Computed values

- CsVB2O6 [Cc]: r²SCAN total magnetic moment per atom 0.00 Bohr magnetons per atom
- Tl3IBr2 [Cmcm]: r2SCAN+rVV10 electron effective mass m* 0.34 mₑ
- Cu2GeSe4 [I-42m]: r²SCAN total magnetic moment per atom 0.00 Bohr magnetons per atom
- Ca2SBr2 [P-3m1]: r2SCAN+rVV10 formation energy per atom -2.36 eV atom⁻¹
- olivine-type Ca2SiSe4: an independent-particle absorption spectrum (r2SCAN+rVV10, shifted to HSE06's gap) refractive-index anisotropy at 589 nm 0.059, n(589 nm) 2.30, calculated energy of the absorption threshold above the fundamental gap 0.36 eV
- defect chalcopyrite CdGa2Se4 [I-4]: r2SCAN+D4 electron density-of-states effective mass 0.18 mₑ, minimum energy separation to the next conduction band for states near the CBM 1.34 eV, minimum directional electron effective mass 0.16 mₑ, m*e along the heaviest axis 0.23 mₑ, CB to CB+1 separation ΔE at the CBM k-point 1.46 eV, DOS effective mass md* for holes 2.14 mₑ [observed: electron mass 0.14 m_e (single crystal, 13 K, analysis of measured exciton spectra)]
- TeSeO4 [P21]: r2SCAN+rVV10 frequency of the lowest Γ-point optical mode 40 1/cm, highest Γ-point phonon frequency including LO–TO splitting 937 1/cm, smallest principal static dielectric constant 20.92
- Ca2YNbO6 (calcium yttrium niobium oxide) [R3], window: 120 400: PBEsol Raman shift of the strongest line from 120 to 400 cm⁻¹ 206 1/cm, differential Raman cross-section per unit volume of the most intense peak between 120 and 400 cm⁻¹ 101.0 10⁻⁹ per cm and steradian, total Raman efficiency S_tot in the 120–400 cm⁻¹ window without LO lines 425.7 10⁻⁹ per cm and steradian, area of the dominant Raman band in the 120–400 cm⁻¹ window normalised to the whole-spectrum area 13 %, highest Γ-point phonon frequency without LO–TO splitting 752 1/cm
- ordered Mg0.5Hg0.5CO3 [R-3]: r²SCAN calculated minimum direct energy gap 3.45 eV
- PbGe2S3 [Cmc21]: vdW-DF3-opt2 mass density 5.45 g/cc
- Y2MgTe2Br4 [C2/m]: r²SCAN mass density 4.20 g/cc, energy relative to competing phases 41 meV/atom, E_coh 4.00 eV atom⁻¹
- BiSiF6 [R32]: r2SCAN+rVV10 mass density 6.19 g/cc, energy relative to competing phases 194 meV/atom, E_coh 4.41 eV atom⁻¹
- SbBO4 [I41/amd]: r2SCAN, of the electrons alone, at long wavelengths refraction index 2.038, Δn 0.023
- D022 VAl3 [I4/mmm]: r²SCAN mean atomic volume 14.4 Å³/atom
- KCu4S3 [P4/mmm]: PBEsol electrical resistivity at 300 K 65.7 micro-ohm cm [observed: resistivity 250 μΩ cm (298 K)]
- LiTiCoSi (lithium titanium cobalt silicide) [F-43m]: r2SCAN+rVV10 formation energy per atom -0.59 eV atom⁻¹